{"compound": "K2Mn2FeS4", "space_group": "Ibam, no. 72", "method": "r²SCAN+rVV10", "cell volume per atom [Å³/atom]": 22}
{"compound": "CaSc2I6", "space_group": "P312", "method": "r²SCAN+rVV10", "cell volume per atom [Å³/atom]": 36}
{"compound": "Na2S", "space_group": "Cmce", "method": "r2SCAN", "cell volume per atom [Å³/atom]": 22, "experiment": "Na2S (Fm-3m): volume 23.39 Å³/atom (diffraction)"}
{"compound": "Ag3SbS3", "space_group": "R3", "method": "r²SCAN+rVV10", "cell volume per atom [Å³/atom]": 25, "experiment": "Ag3SbS3 (R3c): volume 21.94 Å³/atom (diffraction)"}
{"compound": "aluminum fluoride (AlF3)", "space_group": "P4_2/mnm, no. 136", "method": "r2SCAN", "cell volume per atom [Å³/atom]": 10, "experiment": "AlF3 (R-3c): volume 10.92 Å³/atom (diffraction)"}
{"compound": "LiMo3AsS5", "space_group": "Cm", "method": "r2SCAN", "cell volume per atom [Å³/atom]": 18}
{"compound": "CuMn3Se4", "space_group": "R3m, no. 160", "method": "r2SCAN", "cell volume per atom [Å³/atom]": 20}
{"compound": "Li2Mn4CdAs4", "space_group": "Pmm2, no. 25", "method": "r2SCAN", "cell volume per atom [Å³/atom]": 21}
{"compound": "AgCl3", "space_group": "C2, no. 5", "method": "PBE", "cell volume per atom [Å³/atom]": 31}
{"compound": "KPt3Br7", "space_group": "R3, no. 146", "method": "r²SCAN+rVV10", "cell volume per atom [Å³/atom]": 27}
{"compound": "manganese(II) oxide (MnO)", "space_group": "Pbca, no. 61", "method": "PBE+U", "cell volume per atom [Å³/atom]": 15, "experiment": "MnO (Fm-3m): volume 10.98 Å³/atom (diffraction)"}
{"compound": "silver aluminum telluride (AgAlTe2)", "space_group": "P4_12_12, no. 92", "method": "r²SCAN+rVV10", "cell volume per atom [Å³/atom]": 32, "experiment": "AgAlTe2 (I-42d): volume 29.31 Å³/atom (diffraction)"}
{"compound": "Mg4TeSe3", "space_group": "I-42m", "method": "r²SCAN+rVV10", "cell volume per atom [Å³/atom]": 28}
{"compound": "ScRh2Be", "space_group": "P4/mmm, no. 123", "method": "r2SCAN", "cell volume per atom [Å³/atom]": 14}
{"compound": "cesium tetrafluorobromate (CsBrF4)", "space_group": "P4/mmm, no. 123", "method": "HSE06", "cell volume per atom [Å³/atom]": 25}
{"compound": "IrAu2Zn3", "space_group": "Amm2", "method": "r2SCAN", "cell volume per atom [Å³/atom]": 15}
{"compound": "Ti3Cd", "space_group": "Pm-3m, no. 221", "method": "r2SCAN", "cell volume per atom [Å³/atom]": 18}
{"compound": "Cu2MnGeSe4", "space_group": "Pmn21", "method": "r2SCAN", "cell volume per atom [Å³/atom]": 22}
{"compound": "SrCoGe2O6", "space_group": "P6_3, no. 173", "method": "r²SCAN+U", "cell volume per atom [Å³/atom]": 13}
{"compound": "SbSI", "space_group": "Pnma", "method": "PBE", "cell volume per atom [Å³/atom]": 34, "experiment": "volume 29.49 Å³/atom (diffraction)"}
{"compound": "lutetium oxyiodide (LuOI)", "space_group": "P4/nmm, no. 129", "method": "PBE", "cell volume per atom [Å³/atom]": 26, "experiment": "volume 22.80 Å³/atom (293 K, diffraction)"}
{"compound": "YCu2Si2", "space_group": "P4/nmm, no. 129", "method": "r2SCAN", "cell volume per atom [Å³/atom]": 16}
{"compound": "Fe5Co8Al3", "space_group": "Pm-3m", "method": "r2SCAN", "cell volume per atom [Å³/atom]": 11}
{"compound": "geikielite (magnesium titanate)", "space_group": "R-3, no. 148", "method": "r²SCANh", "cell volume per atom [Å³/atom]": 10, "experiment": "volume 10.26 Å³/atom (diffraction)"}